At the SevenNet-l3i5 (machine-learned potential) level, cubic La3 O1 Zn1 (space group Pm-3m, #221) shows a lowest optical phonon at the zone centre (negative if imaginary) of 38.01 cm⁻¹. According to PET-OMat-S (machine-learned potential), Co2NiSn3 (space group C2/m) (on the lattice of Co2NiAl3) has a lowest optical phonon at the zone centre (negative if imaginary) of 95.99 cm⁻¹. At the r²SCAN level, monoclinic Ba2 H1 N2 (space group C2/c, #15) (-2% equibiaxial strain in (001)) shows a calculated band gap of 0.0 eV. At the GGA-PBEsol level, monoclinic Bi1 O4 Sc1 (space group P2/c, #13) (remark: doubtful) shows a mean electronic relative permittivity of 6.329, a mean lattice thermal conductivity at 300 K of 9.934 W/(m K), a mean lattice thermal conductivity at 300 K with a single isotope of each element of 9.939 W/(m K) and a long-wavelength refractive index (mean over directions) of 2.516. According to r²SCAN, orthorhombic ordered Hf0.5Zr0.5B2 (space group Immm, #71) (fixed HfTaB4 cell) has a resistivity at 300 K of 4 μΩ cm. At the PET-OMAD-S (machine-learned potential) level, tetragonal As1 Cd2 Cl1 (space group I-42d, #122) shows an elastic constant C44 of 13.06 GPa and a Poisson's ratio (Hill average) of 0.382. According to GGA-PBEsol, Co2B (space group I4/mcm) (+1.6% biaxial strain in the (001) plane) has a density of states within about 0.2 eV of the Fermi level of 1.189 states/eV per atom, a spin polarisation near the Fermi level of -51.98 %, a largest spin moment on one atom of 0.959 μB, an energy relative to the unstrained cell of 6.608 meV/atom and a mean in-plane stress, positive in tension of 7.222 GPa. Measurements on unstrained Co2B (I4/mcm) find an ordered moment of 0.764 μB (for Co, saturation magnetization). At the r²SCAN level, orthorhombic Cu1 P3 Si2 (space group Imm2, #44) shows an energy of formation of -0.3 eV per atom.